DFT results

HSE06 run on orthorhombic Ga3CuMg2 (space group Pmm2, No. 25) finished: volume = 17.6 Å³ per atom
HSE06 run on orthorhombic PdY (space group Cmcm, No. 63) finished: density of states within about 0.2 eV of the Fermi level = 0.532 states/eV per atom, mean Fermi velocity = 5.632 10⁵ m/s
CAM-B3LYP run on orthorhombic Ga2SrS2Se2 (space group Cccm, No. 66) finished: calculated band gap = 6.34 eV
r²SCAN+SOC run on trigonal RuSrTeO6 (space group P312, No. 149), -2.4% uniaxial strain along [0001] finished: largest spin moment on one atom = 1.522 μB, largest orbital moment on one atom, in size = 0.031 μB
MACE-MPA-0 (machine-learned potential) run on Rb2LuScS4 (space group P2/m) finished: bulk modulus = 44 GPa
r²SCAN0 run on cubic RhScTe (space group F-43m, No. 216) finished: calculated band gap = 1.86 eV
LDA run on chalcopyrite InCuSe2, +2.4% biaxial strain in the (110) plane (remark: without LO-TO splitting) finished: highest zone-center phonon frequency = 211 cm⁻¹ [observed: unstrained InCuSe2 (I-42d): highest zone-centre phonon = 212 cm⁻¹ (unpolarised far-infrared reflectivity)]
PBEsol run on GaAlNSb (space group Pmc21) finished: lowest optical phonon at the zone centre (negative if imaginary) = 43.69 cm⁻¹
r²SCAN+D3(BJ)-ATM run on stannite CdCu2GeSe4, +0.8% uniaxial strain along [100] finished: volume = 22.8 Å³ per atom
AM05 run on Hf2V3Co (space group R-3m) finished: density of states within about 0.2 eV of the Fermi level = 0.831 states/eV per atom
WC run on cubic MnTe (space group F-43m, No. 216) (remark: not the ground state) finished: net magnetic moment = 2.48 μB per atom
r²SCAN+rVV10 run on trigonal AlGaIn2P4 (space group P3m1, No. 156), at 8 GPa finished: volume = 20.9 Å³ per atom